Formula & Space group & System & Theory & Remark & Result & experimental value \\
\hline
α-tin(II) sulfide & - & isolated sheet, 3 layers & rVV10 & - & VBM depth below vacuum 4.72 eV & SnS (Pnma): ionisation energy 4.71 eV (single crystal, 300 K, XPS) \\
K2 Mn1 O7 V2 & P-42₁m, no. 113 & neutral vanadium vacancy, 24-atom cell & HSE06 hybrid DFT & - & calculated largest spacing between adjacent energy levels near the Fermi level 1.569 eV; calculated occupied-unoccupied gap 0.000 eV; net μ_spin per cell 9 Bohr magnetons; maximum local spin moment 4.133 Bohr magnetons & - \\
ZrSnO4 & I41/amd & (001) surface, 5.2 Å film & DFT (PBE) & - & work function 6.15 eV & - \\
Bi1 Sb3 Se2 Te4 & Cm, no. 8 & (0 1 0) surface plane, 4.2 Å film & DFT (PBE) & - & surface formation energy 0.14 J/m2 & - \\
ordered Mg₀.₅Zn₀.₅O & P3m1, no. 156 & yttrium replacing magnesium, under -1.5% of biaxial strain in the (0001) plane, 1 in 9 & SevenNet-l3i5 (machine-learned potential) & - & energy of substitution -0.32 eV & - \\
C1 Mo1 W1 & P3m1, no. 156 & (11-20) surface plane, 7.6 Å film & DFT (PBEsol) & - & electronic DOS in a window of about ±0.2 eV centered on the Fermi energy 0.725 states/eV per atom & - \\
La1 O1 S1 & Cmce, no. 64 & - & DFT (PBE) & - & lattice constant a 13.32 angstrom; unit-cell edge length b 5.950 angstrom; lattice constant c 5.945 angstrom; crystal density 5.270 g/cc; nearest-neighbor distance averaged over all atoms 2.299 angstrom; ⟨d_NN⟩ for S 2.111 angstrom & a = 13.215, b = 5.943, c = 5.938 Å (diffraction, on the paper's own axes) \\
copper indium ditelluride & I-42d, no. 122 & (1 1 0) surface plane, 8.9 Å film & DFT (PBEsol) & - & VBM depth below vacuum 4.78 eV & - \\
lonsdaleite (carbon) & P6₃/mmc, no. 194 & (10-11) surface plane, 8.7 Å film, hydrogen-capped & DFT (PBE) & - & electron affinity 0.85 eV & - \\
Sc3In2Ga3BAl3N12 & P3 & - & r²SCAN+D3(BJ)-ATM & - & volume 11.8 A^3/atom & - \\
2H-tungsten(IV) selenide & P6₃/mmc, no. 194 & antimony replacing tungsten, 1 in 8 & HSE06 hybrid DFT & doubtful & net μ_spin per cell 1 Bohr magnetons & - \\
AuCu I & - & silver replacing copper, 12.5% Ag & DFT (PBEsol) & - & lattice constant a 2.817 angstrom; lattice constant c 3.649 angstrom; ⟨d_NN⟩ (dopant site, 12-fold coordination) 2.771 angstrom; change in cell volume per atom 2.298 % & - \\
Sn4GeSeTe4 & R3m & (11-20) surface, 8.7 Å film & WC & - & VBM depth below vacuum 4.67 eV & - \\
wurtzite magnesium telluride & - & bromine replacing tellurium, under -0.5% of biaxial strain in the (0001) plane, 1 in 18 & PBE+D3 & doubtful & net μ_spin per cell 0.485 Bohr magnetons; maximum local spin moment 0.045 Bohr magnetons & - \\
K3Cl2Br & Immm & (001) surface, 13.8 Å film & SevenNet-l3i5 (machine-learned potential) & - & surface formation energy 0.26 J/m2 & - \\
Mo2 Ta2 W1 & Cm, no. 8 & (0 1 0) surface plane, 4.5 Å film & DFT (PBE) & - & nearest-neighbor distance averaged over all atoms 2.596 angstrom; extent of the slab's atomic coordinates along the surface normal 2.283 angstrom; shortest interatomic distance 2.564 angstrom & - \\